Calculated properties

ordered Ga₀.₅Al₀.₅N in R3̄m, uniaxial [112̄0] strain of +1.6% / r2SCAN meta-GGA / cell volume per atom: 8.9 Å³ per atom
ScTi2Ga4 in I4/mmm / PET-OMAD-S (machine-learned potential) / cell volume per atom: 16.4 Å³ per atom
In₃BAl₂Sb₆ in Pmm2 / SevenNet-0 (machine-learned potential) / cell volume per atom: 30.8 Å³ per atom
TaIr in P4/mmm, uniaxial [100] strain of +1.5% / LAK / cell volume per atom: 16.4 Å³ per atom; vs lab value: unstrained TaIr (Pmma): volume 15.47 Å³/atom (diffraction)
beta-PbO₂, uniaxial [100] strain of +1.5% / DFT-LDA (remark: doubtful: the cells may differ in a second way, such as a distortion that only some of them made, so their differences needn't come from the stated change) / cell volume per atom: 14.0 Å³ per atom; vs lab value: unstrained PbO2 (P42/mnm): volume 13.87 Å³/atom (diffraction)
YIr₄In in F4̄3m / GAM / cell volume per atom: 17.8 Å³ per atom
TiSTe in P3m1 / rVV10 / cell volume per atom: 24.4 Å³ per atom
CaSnO3 in R-3, -2% biaxial strain in the (0001) plane / DFT (PBEsol) / cell volume per atom: 13.0 Å³ per atom; vs lab value: unstrained CaSnO3 (R-3): volume 13.29 Å³/atom (diffraction)